DFT results

DFT (PBE) gives Zn$_{3}$CdS$_{2}$Se$_{2}$ (P3m1) (-1.2% biaxial strain in the (0001) plane) an a of 3.969 Å, a lattice constant c of 13.43 Å, a ρ of 4.811 g/cm3, an average nearest-neighbor distance of 2.432 Å, a d$_{min}$(Cd–first shell) of 2.547 Å and a distance from Cd to its farthest first-shell neighbor of 2.599 Å.

DFT (PBEsol) predicts that rock-salt HfN (Fm-3m) (+3.6% biaxial strain in the (111) plane) has an a of 4.572 Å, a ρ of 13.42 g/cm3, an average nearest-neighbor distance of 2.286 Å, a d$_{min}$(N–first shell) of 2.286 Å, a distance from N to its farthest first-shell neighbor of 2.286 Å and a (111) out-of-plane strain of -3.045 %. When unstrained HfN (Fm-3m) is measured, the density is 14 g/cm³. When unstrained HfN (rocksalt, Fm-3m) is measured, a = 4.521 Å (diffraction).

DFT (PBEsol) predicts that Co2Pd3Si10 (I4/mmm) (-0.8% biaxial strain in the (001) plane) has an a of 3.790 Å, a lattice constant c of 29.79 Å, a ρ of 5.573 g/cm3, an average nearest-neighbor distance of 2.377 Å, a d$_{min}$(Co–first shell) of 2.279 Å and a distance from Co to its farthest first-shell neighbor of 2.331 Å.

r2SCAN meta-GGA predicts that NbWAl6 (P4/mmm) (at 4 GPa) has an a of 3.787 Å, a lattice constant c of 8.323 Å, a ρ of 6.102 g/cm3, an average nearest-neighbor distance of 2.678 Å, a d$_{min}$(Al–first shell) of 2.678 Å and a distance from Al to its farthest first-shell neighbor of 2.838 Å.

DFT (PBE) gives In$_{2}$NAs (R3m) an a of 3.927 Å, a lattice constant c of 20.02 Å, a ρ of 5.934 g/cm3 and an average nearest-neighbor distance of 2.322 Å.

DFT-LDA predicts that In6AlP7 (I-4m2) (+4.5% biaxial strain in the (001) plane) has an a of 4.271 Å, a lattice constant c of 38.20 Å, a ρ of 4.446 g/cm3, an average nearest-neighbor distance of 2.525 Å, a d$_{min}$(Al–first shell) of 2.427 Å and a distance from Al to its farthest first-shell neighbor of 2.427 Å.

rev-vdW-DF2 predicts that SnGe$_{3}$Se$_{4}$ (Pm) (-1.5% biaxial strain in the (001) plane) has an a of 4.350 Å, a lattice constant b of 3.904 Å, a lattice constant c of 11.28 Å, a ρ of 5.656 g/cm3, an average nearest-neighbor distance of 2.613 Å and a d$_{min}$(Sn–first shell) of 2.784 Å.

DFT (PBE) gives Ta2WN3 (P-6) (-0.75% uniaxial strain along [0001]) an a of 5.209 Å, a lattice constant c of 2.896 Å, a ρ of 14.34 g/cm3, an average nearest-neighbor distance of 2.082 Å, a d$_{min}$(N–first shell) of 2.042 Å and a distance from N to its farthest first-shell neighbor of 2.169 Å.

DFT (PBEsol) gives Cd2OS (P3m1) (+3.6% biaxial strain in the (0001) plane) an a of 3.969 Å, a lattice constant c of 6.065 Å, a ρ of 5.477 g/cm3, an average nearest-neighbor distance of 2.291 Å, a d$_{min}$(Cd–first shell) of 2.182 Å and a distance from Cd to its farthest first-shell neighbor of 2.532 Å.

DFT (PBEsol) gives Co$_{3}$Rh$_{3}$Ru$_{2}$ (P3m1) (+2% biaxial strain in the (0001) plane) an a of 2.688 Å, a lattice constant c of 16.46 Å, a ρ of 11.09 g/cm3, an average nearest-neighbor distance of 2.554 Å, a d$_{min}$(Co–first shell) of 2.528 Å and a distance from Co to its farthest first-shell neighbor of 2.688 Å.

DFT (PBE) gives Pd$_{2}$CoTi$_{3}$Ge$_{3}$ (Amm2) (+1% uniaxial strain along [001]) an a of 3.714 Å, a lattice constant b of 11.44 Å, a lattice constant c of 6.445 Å, a ρ of 7.680 g/cm3, an average nearest-neighbor distance of 2.499 Å and a d$_{min}$(Ti–first shell) of 2.641 Å.

DFT (PBE) gives Sc3InAlN5 (Imm2) an a of 3.167 Å, a lattice constant b of 4.522 Å, a lattice constant c of 15.76 Å, a ρ of 5.102 g/cm3, an average nearest-neighbor distance of 2.182 Å and a d$_{min}$(In–first shell) of 2.267 Å.

DFT (PBEsol) gives MoZr$_{2}$Ti$_{2}$C$_{5}$ (R3m) (-1.5% biaxial strain in the (0001) plane) an a of 3.099 Å, a lattice constant c of 38.95 Å, a ρ of 6.679 g/cm3, an average nearest-neighbor distance of 2.186 Å, a d$_{min}$(Ti–first shell) of 2.160 Å and a distance from Ti to its farthest first-shell neighbor of 2.175 Å.

DFT (PBE) predicts that Ni3Si (Pm-3m) has an a of 3.505 Å, a ρ of 7.870 g/cm3 and an average nearest-neighbor distance of 2.479 Å. In the lab, Ni3Si (Pm-3m) shows a = 3.507 Å (Cu3Au type) and a density of 7.91 g/cm³ (X-ray).

DFT (PBE) gives Ru$_{2}$TaTi (Fm$\bar{3}$m) (at 3 GPa) an a of 6.230 Å, a ρ of 11.84 g/cm3, an average nearest-neighbor distance of 2.698 Å, a d$_{min}$(Ti–first shell) of 2.698 Å, a distance from Ti to its farthest first-shell neighbor of 2.698 Å and a relative volume change of -1.240 %.

DFT (PBE) predicts that AlAgCo (P3m1) has an a of 2.805 Å, a lattice constant c of 6.392 Å, a ρ of 7.387 g/cm3, an average nearest-neighbor distance of 2.548 Å, a d$_{min}$(Ag–first shell) of 2.772 Å and a distance from Ag to its farthest first-shell neighbor of 2.832 Å.

DFT (PBE) predicts that Cu$_{2}$SrO$_{2}$ (I4$_{1}$/amd) (+1.6% biaxial strain in the (001) plane) has an a of 5.640 Å, a lattice constant c of 9.751 Å, a ρ of 5.282 g/cm3, an average nearest-neighbor distance of 1.975 Å, a d$_{min}$(Cu–first shell) of 1.856 Å and a distance from Cu to its farthest first-shell neighbor of 1.856 Å. In experiments on unstrained Cu2SrO2 (I41/amd), a = 5.48 Å (single crystal, X-ray diffraction) and the density is 5.54 g/cm³ (single crystal, X-ray density, X-ray diffraction).

DFT-LDA gives Al$_{5}$InN$_{6}$ (P3m1) (-0.8% biaxial strain in the (0001) plane) an a of 3.126 Å, a lattice constant c of 15.42 Å, a ρ of 4.247 g/cm3, an average nearest-neighbor distance of 1.892 Å, a d$_{min}$(Al–first shell) of 1.861 Å and a distance from Al to its farthest first-shell neighbor of 1.899 Å.

DFT (PBEsol) predicts that Ga$_{2}$InScO$_{6}$ (R3) (-1.5% biaxial strain in the (0001) plane) has an a of 5.108 Å, a lattice constant c of 14.20 Å, a ρ of 6.138 g/cm3, an average nearest-neighbor distance of 1.962 Å, a d$_{min}$(Sc–first shell) of 2.027 Å and a distance from Sc to its farthest first-shell neighbor of 2.185 Å.

rVV10 gives Mn$_{2}$SSe (P4mm) (+1.5% biaxial strain in the (001) plane) an a of 4.033 Å, a lattice constant c of 5.212 Å, a ρ of 4.327 g/cm3, an average nearest-neighbor distance of 2.401 Å, a d$_{min}$(Se–first shell) of 2.499 Å and a distance from Se to its farthest first-shell neighbor of 2.499 Å.

DFT (PBEsol) gives V3RuCo2Si3 (Imm2) (+1.2% biaxial strain in the (001) plane) an a of 3.911 Å, a lattice constant b of 12.06 Å, a lattice constant c of 5.351 Å, a ρ of 6.000 g/cm3, an average nearest-neighbor distance of 2.345 Å and a d$_{min}$(Ru–first shell) of 2.323 Å.

DFT (PBEsol) predicts that GaIn$_{5}$NAs$_{5}$ (Cm) (+0.75% uniaxial strain along [001]) has an a of 15.25 Å, a lattice constant b of 4.127 Å, a lattice constant c of 9.811 Å, a ρ of 5.767 g/cm3, an average nearest-neighbor distance of 2.421 Å and a d$_{min}$(N–first shell) of 1.984 Å.

r2SCAN meta-GGA predicts that ZrMoN2 (R-3m) (at 10 GPa) has an a of 3.165 Å, a lattice constant c of 14.82 Å, a ρ of 8.341 g/cm3, an average nearest-neighbor distance of 2.204 Å, a d$_{min}$(N–first shell) of 2.203 Å and a distance from N to its farthest first-shell neighbor of 2.207 Å.

DFT (PBEsol) predicts that AlIn$_{2}$ScO$_{6}$ (R3) (-2.4% biaxial strain in the (0001) plane) has an a of 5.149 Å, a lattice constant c of 14.37 Å, a ρ of 6.001 g/cm3, an average nearest-neighbor distance of 1.968 Å, a d$_{min}$(In–first shell) of 2.081 Å and a distance from In to its farthest first-shell neighbor of 2.258 Å.